Calculated properties

Calculations on Mg4SSe2Te in R3m with r2SCAN (remark: without LO-TO splitting) yield a maximum zone-center phonon frequency (no LO-TO splitting) of 365 cm^-1.

With r2SCAN, we obtain for rhombohedral La6MoO12 in R-3 (pressure: 8 GPa) (remark: without LO-TO splitting) a maximum zone-center phonon frequency (no LO-TO splitting) of 759 cm^-1.

With SevenNet-l3i5 (machine-learned potential), we obtain for cubic MgScCu4 in F-43m (+1% uniaxial strain parallel to [111]) (remark: without LO-TO splitting) a maximum zone-center phonon frequency (no LO-TO splitting) of 303 cm^-1.

With PET-OMAD-S (machine-learned potential), we obtain for chalcopyrite AgAlS2 in I-42d (+2.4% biaxial strain in the (001) plane) (remark: without LO-TO splitting) a maximum zone-center phonon frequency (no LO-TO splitting) of 425 cm^-1.

With PBEsol, we obtain for LuHf2NbO8 in I-4 (remark: without LO-TO splitting) a maximum zone-center phonon frequency (no LO-TO splitting) of 773 cm^-1.

With r2SCAN, we obtain for tetragonal HfV2N in P4/nmm (at the lattice parameters of HfTa2N) (remark: doubtful; without LO-TO splitting) a maximum zone-center phonon frequency (no LO-TO splitting) of 440 cm^-1.

With PET-OMat-S (machine-learned potential), we obtain for monoclinic ZrWO4 in Pc (remark: without LO-TO splitting) a maximum zone-center phonon frequency (no LO-TO splitting) of 727 cm^-1.

With PBEsol, we obtain for monoclinic Rb3La3S3Te2Se in Cm (remark: without LO-TO splitting) a maximum zone-center phonon frequency (no LO-TO splitting) of 212 cm^-1.

Calculations on hexagonal Ni3Sn in P63/mmc (-1.2% uniaxial strain parallel to [1-100]) with PBEsol (remark: without LO-TO splitting) yield a maximum zone-center phonon frequency (no LO-TO splitting) of 273 cm^-1.

Calculations on rhombohedral TiF in R-3m (pressure: 1.5 GPa) with rVV10 (remark: without LO-TO splitting) yield a maximum zone-center phonon frequency (no LO-TO splitting) of 519 cm^-1.

Calculations on tetragonal SrHfPdAs2 in I-4m2 (at the lattice parameters of SrHfNiAs2) with HSE06 (remark: without LO-TO splitting) yield a maximum zone-center phonon frequency (no LO-TO splitting) of 224 cm^-1.

With r²SCAN+rVV10, we obtain for rhombohedral SnSb2S2Te2 in R3m (+0.8% uniaxial strain parallel to [1-100]) (remark: without LO-TO splitting) a maximum zone-center phonon frequency (no LO-TO splitting) of 233 cm^-1.

Calculations on tetragonal HfTaZn2 in P4/mmm with PET-OMat-S (machine-learned potential) (remark: without LO-TO splitting) yield a maximum zone-center phonon frequency (no LO-TO splitting) of 197 cm^-1.

Calculations on GaAl5SbAs5 in P3m1 (-4.5% biaxial strain in the (0001) plane) with SevenNet-0 (machine-learned potential) (remark: without LO-TO splitting) yield a maximum zone-center phonon frequency (no LO-TO splitting) of 349 cm^-1.

With CHGNet 0.3.0 (machine-learned potential), we obtain for triclinic Zn3V2O8 in P-1 (remark: without LO-TO splitting) a maximum zone-center phonon frequency (no LO-TO splitting) of 835 cm^-1.

Calculations on Sr2ZrAlO6 in Fm-3m with PBEsol (remark: without LO-TO splitting) yield a maximum zone-center phonon frequency (no LO-TO splitting) of 789 cm^-1.

With PET-OMat-S (machine-learned potential), we obtain for Co2Fe in C2/c (remark: without LO-TO splitting) a maximum zone-center phonon frequency (no LO-TO splitting) of 284 cm^-1.

With HSE06, we obtain for tetragonal LiAgGa2Te4 in I-4 (+1.2% uniaxial strain parallel to [110]) (remark: without LO-TO splitting) a maximum zone-center phonon frequency (no LO-TO splitting) of 307 cm^-1.

Calculations on NaTaOCl4 in C2 with SevenNet-0+D3(BJ) (machine-learned potential) (remark: without LO-TO splitting) yield a maximum zone-center phonon frequency (no LO-TO splitting) of 431 cm^-1.

Calculations on Ga2Al3As4Bi in R3m with PET-OMat-S (machine-learned potential) (remark: without LO-TO splitting) yield a maximum zone-center phonon frequency (no LO-TO splitting) of 358 cm^-1.

Calculations on tetragonal ordered Mg0.2Zn0.8Te0.8S0.2 in I-4 with r2SCAN (remark: without LO-TO splitting) yield a maximum zone-center phonon frequency (no LO-TO splitting) of 278 cm^-1.

Calculations on Ru2Rh2Co in Immm with PET-OMat-S (machine-learned potential) (remark: without LO-TO splitting) yield a maximum zone-center phonon frequency (no LO-TO splitting) of 228 cm^-1.

Calculations on NiAs-type SnCu (+2% equibiaxial strain in (0001)) with rev-vdW-DF2 (remark: without LO-TO splitting) yield a maximum zone-center phonon frequency (no LO-TO splitting) of 229 cm^-1.

Calculations on trigonal InMnGaF6 in P312 (-1.5% equibiaxial strain in (0001)) with PET-OMat-S (machine-learned potential) (remark: without LO-TO splitting) yield a maximum zone-center phonon frequency (no LO-TO splitting) of 473 cm^-1.

Calculations on cubic MgInF6 in Fm-3m with r2SCAN (remark: without LO-TO splitting) yield a maximum zone-center phonon frequency (no LO-TO splitting) of 573 cm^-1.

With r2SCAN, we obtain for monoclinic ordered CsCdBr0.5Cl2.5 in Cm (at the lattice parameters of Cs2Pb2BrCl5) (remark: without LO-TO splitting) a maximum zone-center phonon frequency (no LO-TO splitting) of 212 cm^-1.

With HSE06, we obtain for tetragonal ordered Ba0.5Ca0.5Au in P4/mmm (remark: without LO-TO splitting) a maximum zone-center phonon frequency (no LO-TO splitting) of 168 cm^-1.

With PET-OMat-S (machine-learned potential), we obtain for hexagonal AgCuGa2O4 in P-6m2 (-3.6% equibiaxial strain in (0001)) (remark: without LO-TO splitting) a maximum zone-center phonon frequency (no LO-TO splitting) of 712 cm^-1.

With r2SCAN, we obtain for tetragonal InNbO4 in I41md (remark: without LO-TO splitting) a maximum zone-center phonon frequency (no LO-TO splitting) of 810 cm^-1. Experiment gives InNbO4 (P2/c) a highest zone-centre phonon of 817 cm⁻¹ (powder, Raman spectroscopy).

With PET-OMAD-S (machine-learned potential), we obtain for Ti2NbAl3 in P-3m1 (remark: without LO-TO splitting) a maximum zone-center phonon frequency (no LO-TO splitting) of 344 cm^-1.

Calculations on K4IBrCl2F4 in Amm2 (-4.5% biaxial strain in the (001) plane, other dimensions held) with r2SCAN (remark: without LO-TO splitting) yield a maximum zone-center phonon frequency (no LO-TO splitting) of 371 cm^-1.

With PBEsol, we obtain for orthorhombic Ag5Cu in Pmmm (remark: without LO-TO splitting) a maximum zone-center phonon frequency (no LO-TO splitting) of 186 cm^-1.